1. Ag2ZnSiTe4 (space group I-4, tetragonal): r2SCAN+rVV10 lattice thermal conductivity along a at 300 K by the Boltzmann equation in r2SCAN 1.15 W/(m K), lattice thermal conductivity along b at 300 K by the Boltzmann equation in r2SCAN 1.15 W/(m K), lattice thermal conductivity along c at 300 K by the Boltzmann equation in r2SCAN 1.00 W/(m K), free path beyond which half of the heat is carried at 300 K by the Boltzmann equation in r2SCAN 38.8 nm, mean lattice thermal conductivity with one isotope of each element at 300 K by the Boltzmann equation in r2SCAN 1.11 W/(m K), share of the heat-carrying phonons' scattering that is by four-phonon collisions in r2SCAN with dispersion forces at 300 K 26.7 %
2. InGeSe3 (space group P-31m, trigonal): r2SCAN+rVV10 lattice thermal conductivity along a at 300 K by the Boltzmann equation in r2SCAN 4.56 W/(m K), lattice thermal conductivity along b at 300 K by the Boltzmann equation in r2SCAN 4.56 W/(m K), lattice thermal conductivity along c at 300 K by the Boltzmann equation in r2SCAN 1.28 W/(m K), free path beyond which half of the heat is carried at 300 K by the Boltzmann equation in r2SCAN 51.6 nm, mean lattice thermal conductivity with one isotope of each element at 300 K by the Boltzmann equation in r2SCAN 3.50 W/(m K), share of the heat-carrying phonons' scattering that is by four-phonon collisions at 300 K by the Boltzmann equation in r2SCAN 6.6 %
3. NaNdW2O8 (space group I-4): r2SCAN meta-GGA lattice thermal conductivity along a at 300 K by the Boltzmann equation in r2SCAN 2.29 W/(m K), lattice thermal conductivity along b at 300 K by the Boltzmann equation in r2SCAN 2.29 W/(m K), lattice thermal conductivity along c at 300 K by the Boltzmann equation in r2SCAN 1.79 W/(m K), free path beyond which half of the heat is carried at 300 K by the Boltzmann equation in r2SCAN 12.4 nm, mean lattice thermal conductivity with one isotope of each element at 300 K by the Boltzmann equation in r2SCAN 2.13 W/(m K), share of the heat-carrying phonons' scattering that is by four-phonon collisions at 300 K by the Boltzmann equation in r2SCAN 6.8 %
4. half-Heusler TaFeSb: r2SCAN meta-GGA lattice thermal conductivity along a at 300 K by the Boltzmann equation in r2SCAN 31.01 W/(m K), lattice thermal conductivity along b at 300 K by the Boltzmann equation in r2SCAN 31.01 W/(m K), lattice thermal conductivity along c at 300 K by the Boltzmann equation in r2SCAN 31.01 W/(m K), free path beyond which half of the heat is carried at 300 K by the Boltzmann equation in r2SCAN 64.8 nm, mean lattice thermal conductivity with one isotope of each element at 300 K by the Boltzmann equation in r2SCAN 31.29 W/(m K), share of the heat-carrying phonons' scattering that is by four-phonon collisions at 300 K by the Boltzmann equation in r2SCAN 3.2 % [measured: thermal conductivity 8.8 W/(m K) (polycrystal, 295 K, laser flash)]
5. Ba2MnS3 (space group Pnma, orthorhombic): r2SCAN+rVV10 (remark: without scattering by spins) lattice thermal conductivity along a at 300 K by the Boltzmann equation in r2SCAN 2.20 W/(m K), lattice thermal conductivity along b at 300 K by the Boltzmann equation in r2SCAN 3.33 W/(m K), lattice thermal conductivity along c at 300 K by the Boltzmann equation in r2SCAN 1.90 W/(m K), mean lattice thermal conductivity with one isotope of each element at 300 K by the Boltzmann equation in r2SCAN 2.49 W/(m K), lattice thermal conductivity in its best direction at 300 K by the Boltzmann equation in r2SCAN 3.33 W/(m K)
6. MgCd3Se4 (space group I-42m, tetragonal): r2SCAN+rVV10 lattice thermal conductivity along a at 300 K by the Boltzmann equation in r2SCAN 4.49 W/(m K), lattice thermal conductivity along b at 300 K by the Boltzmann equation in r2SCAN 4.49 W/(m K), lattice thermal conductivity along c at 300 K by the Boltzmann equation in r2SCAN 4.28 W/(m K), free path beyond which half of the heat is carried at 300 K by the Boltzmann equation in r2SCAN 133.6 nm, mean lattice thermal conductivity with one isotope of each element at 300 K by the Boltzmann equation in r2SCAN 4.48 W/(m K), share of the heat-carrying phonons' scattering that is by four-phonon collisions at 300 K by the Boltzmann equation in r2SCAN 24.0 %
7. K2NaInSb2 (space group Cmce): r2SCAN+rVV10 lattice thermal conductivity along a at 300 K by the Boltzmann equation in r2SCAN 1.83 W/(m K), lattice thermal conductivity along b at 300 K by the Boltzmann equation in r2SCAN 0.89 W/(m K), lattice thermal conductivity along c at 300 K by the Boltzmann equation in r2SCAN 1.86 W/(m K), free path beyond which half of the heat is carried at 300 K by the Boltzmann equation in r2SCAN 24.7 nm, mean lattice thermal conductivity with one isotope of each element at 300 K by the Boltzmann equation in r2SCAN 1.53 W/(m K), share of the heat-carrying phonons' scattering that is by four-phonon collisions at 300 K by the Boltzmann equation in r2SCAN 7.3 %
8. Ag2CdGeTe4 (space group I-4, tetragonal): r2SCAN+rVV10 lattice thermal conductivity along a at 300 K by the Boltzmann equation in r2SCAN 0.85 W/(m K), lattice thermal conductivity along b at 300 K by the Boltzmann equation in r2SCAN 0.85 W/(m K), lattice thermal conductivity along c at 300 K by the Boltzmann equation in r2SCAN 0.80 W/(m K), free path beyond which half of the heat is carried at 300 K by the Boltzmann equation in r2SCAN 29.6 nm, mean lattice thermal conductivity with one isotope of each element at 300 K by the Boltzmann equation in r2SCAN 0.84 W/(m K), share of the heat-carrying phonons' scattering that is by four-phonon collisions at 300 K by the Boltzmann equation in r2SCAN 28.1 %
9. Sr2AsCl (space group R-3m): r2SCAN+rVV10 lattice thermal conductivity along a at 300 K by the Boltzmann equation in r2SCAN 2.08 W/(m K), lattice thermal conductivity along b at 300 K by the Boltzmann equation in r2SCAN 2.08 W/(m K), lattice thermal conductivity along c at 300 K by the Boltzmann equation in r2SCAN 1.21 W/(m K), free path beyond which half of the heat is carried at 300 K by the Boltzmann equation in r2SCAN 8.0 nm, mean lattice thermal conductivity with one isotope of each element at 300 K by the Boltzmann equation in r2SCAN 1.80 W/(m K), share of the heat-carrying phonons' scattering that is by four-phonon collisions at 300 K by the Boltzmann equation in r2SCAN 20.7 %
10. CaCd2Se3 (space group Imm2, orthorhombic): r2SCAN+rVV10 lattice thermal conductivity along a at 300 K by the Boltzmann equation in r2SCAN 2.94 W/(m K), lattice thermal conductivity along b at 300 K by the Boltzmann equation in r2SCAN 1.83 W/(m K), lattice thermal conductivity along c at 300 K by the Boltzmann equation in r2SCAN 1.67 W/(m K), free path beyond which half of the heat is carried at 300 K by the Boltzmann equation in r2SCAN 20.5 nm, mean lattice thermal conductivity with one isotope of each element at 300 K by the Boltzmann equation in r2SCAN 2.17 W/(m K), share of the heat-carrying phonons' scattering that is by four-phonon collisions at 300 K by the Boltzmann equation in r2SCAN 21.3 %
11. ScTa3O9 (space group P21/m, monoclinic): r2SCAN meta-GGA lattice thermal conductivity along a at 300 K by the Boltzmann equation in r2SCAN 2.51 W/(m K), lattice thermal conductivity along b at 300 K by the Boltzmann equation in r2SCAN 5.09 W/(m K), lattice thermal conductivity along c at 300 K by the Boltzmann equation in r2SCAN 2.81 W/(m K), free path beyond which half of the heat is carried at 300 K by the Boltzmann equation in r2SCAN 10.1 nm, mean lattice thermal conductivity with one isotope of each element at 300 K by the Boltzmann equation in r2SCAN 3.47 W/(m K), share of the heat-carrying phonons' scattering that is by four-phonon collisions at 300 K by the Boltzmann equation in r2SCAN 14.0 %
12. Cu6MnTaS8 (space group F-43m, cubic): r2SCAN meta-GGA (remark: without scattering by spins) lattice thermal conductivity along a at 300 K by the Boltzmann equation in r2SCAN 5.27 W/(m K), lattice thermal conductivity along b at 300 K by the Boltzmann equation in r2SCAN 5.27 W/(m K), lattice thermal conductivity along c at 300 K by the Boltzmann equation in r2SCAN 5.27 W/(m K), mean lattice thermal conductivity with one isotope of each element at 300 K by the Boltzmann equation in r2SCAN 5.32 W/(m K), lattice thermal conductivity in its best direction at 300 K by the Boltzmann equation in r2SCAN 5.27 W/(m K)
13. tellurobismuthite (Bi2Te3): r2SCAN+rVV10 lattice thermal conductivity along a at 300 K by the Boltzmann equation in r2SCAN 2.21 W/(m K), lattice thermal conductivity along b at 300 K by the Boltzmann equation in r2SCAN 2.21 W/(m K), lattice thermal conductivity along c at 300 K by the Boltzmann equation in r2SCAN 0.74 W/(m K), free path beyond which half of the heat is carried at 300 K by the Boltzmann equation in r2SCAN 23.4 nm, mean lattice thermal conductivity with one isotope of each element at 300 K by the Boltzmann equation in r2SCAN 1.73 W/(m K), share of the heat-carrying phonons' scattering that is by four-phonon collisions at 300 K by the Boltzmann equation in r2SCAN 8.8 % [measured: thermal conductivity 1.65 W/(m K) (in the basal plane, 300 K, less the electrons' part, lattice part), thermal conductivity 0.7 W/(m K) (along c, 300 K, lattice part)]
14. spinel Y2CdSe4 (space group Fd-3m, cubic): r2SCAN+rVV10 lattice thermal conductivity along a at 300 K by the Boltzmann equation in r2SCAN 3.61 W/(m K), lattice thermal conductivity along b at 300 K by the Boltzmann equation in r2SCAN 3.61 W/(m K), lattice thermal conductivity along c at 300 K by the Boltzmann equation in r2SCAN 3.61 W/(m K), free path beyond which half of the heat is carried at 300 K by the Boltzmann equation in r2SCAN 96.0 nm, mean lattice thermal conductivity with one isotope of each element at 300 K by the Boltzmann equation in r2SCAN 3.63 W/(m K), share of the heat-carrying phonons' scattering that is by four-phonon collisions at 300 K by the Boltzmann equation in r2SCAN 13.7 %
15. orthorhombic ZnSiN2: r2SCAN meta-GGA lattice thermal conductivity along a at 300 K by the Boltzmann equation in r2SCAN 50.96 W/(m K), lattice thermal conductivity along b at 300 K by the Boltzmann equation in r2SCAN 52.54 W/(m K), lattice thermal conductivity along c at 300 K by the Boltzmann equation in r2SCAN 60.29 W/(m K), free path beyond which half of the heat is carried at 300 K by the Boltzmann equation in r2SCAN 702.9 nm, mean lattice thermal conductivity with one isotope of each element at 300 K by the Boltzmann equation in r2SCAN 56.44 W/(m K), share of the heat-carrying phonons' scattering that is by four-phonon collisions at 300 K by the Boltzmann equation in r2SCAN 3.3 %
16. Ba2WO5 (space group Pnma): r2SCAN meta-GGA lattice thermal conductivity along a at 300 K by the Boltzmann equation in r2SCAN 1.16 W/(m K), lattice thermal conductivity along b at 300 K by the Boltzmann equation in r2SCAN 2.27 W/(m K), lattice thermal conductivity along c at 300 K by the Boltzmann equation in r2SCAN 1.05 W/(m K), free path beyond which half of the heat is carried at 300 K by the Boltzmann equation in r2SCAN 4.9 nm, mean lattice thermal conductivity with one isotope of each element at 300 K by the Boltzmann equation in r2SCAN 1.50 W/(m K), share of the heat-carrying phonons' scattering that is by four-phonon collisions at 300 K by the Boltzmann equation in r2SCAN 10.0 %